| Formula | Symmetry | Case | measured | Theory | Result |
|---|---|---|---|---|---|
| orthorhombic BeCa2O3 | Imm2 | - | - | mBEEF | E_f -2.8 eV per atom |
| tetragonal zinc molybdate | I4_1/a | at a pressure of 12 GPa | ZnMoO4 (wolframite, P2/c) at ambient pressure: band gap = 3.22 eV | DFT (PBEsol) | theoretical VBM–CBM gap 1.3 eV |
| tetragonal Rb2SeF4Br2 | I4/mmm | - | - | DFT (r2SCAN) | E_f -2.0 eV per atom |
| chalcopyrite silver aluminum sulfide | - | +2% [001] uniaxial strain, lateral dimensions fixed | unstrained AgAlS2 (I-42d): band gap = 3.13 eV (single crystal, room-temperature gap) | DD-PBE0 | theoretical VBM–CBM gap 3.3 eV |
| orthorhombic CdZn2O3 | Imm2 | - | - | DFT (r2SCAN) | lowest zone-center optical phonon frequency (negative if imaginary) 77.56 cm-1; orientation-averaged phonon thermal conductivity at 300 K 16.12 W/m·K; average lattice thermal conductivity of the isotopically pure crystal at 300 K 17.00 W/m·K |
| orthorhombic Cs2Sn2Cl5I | Amm2 | +2% (001) biaxial strain, out-of-plane dimension fixed | - | WC | theoretical smallest valence-to-conduction band gap at the same k-point 1.478 eV |
| tetragonal In4GaAl3As8 | P-4m2 | - | - | PET-OMat-S (machine-learned potential) | bulk modulus K 56 GPa |
| beta-tungsten monoboride | Cmcm | uniaxial strain ε = +1% along [001] | - | hybrid DFT (HSE06) | average DOS within approximately ±0.2 eV of the Fermi level 0.315 states/eV per atom; Fermi-surface average of vF 7.744 10⁵ m/s |
| beta-ErH2 | Fm-3m | +2% biaxial strain in the (110) plane | unstrained ErH2 (Fm-3m): ordered moment = 2.75 μB (powder, for Er, 166Er Mössbauer hyperfine field) | hybrid DFT (HSE06) | average DOS within approximately ±0.2 eV of the Fermi level 0.181 states/eV per atom; spin polarisation near the Fermi level -6.03 %; largest local magnetic moment (spin contribution) 2.974 Bohr magnetons |
| tetragonal Y2ZnIn | P4/mmm | +2.4% [001] uniaxial strain, lateral dimensions fixed | - | DFT (r2SCAN) | average DOS within approximately ±0.2 eV of the Fermi level 0.652 states/eV per atom; Fermi-surface average of vF 3.771 10⁵ m/s; strain energy 3.894 meV atom⁻¹; uniaxial normal stress (compression negative) 2.041 GPa |
| tetragonal barium oxide | P4_2/mnm | - | - | DFT (PBEsol) | lowest zone-center optical phonon frequency (negative if imaginary) 29.32 cm-1 |
| monoclinic Ca2CdIBr5 | Cm | uniaxial strain ε = -1.2% along [010] | - | r2SCAN+D3(BJ) | average volume per atom 32 Å³ per atom |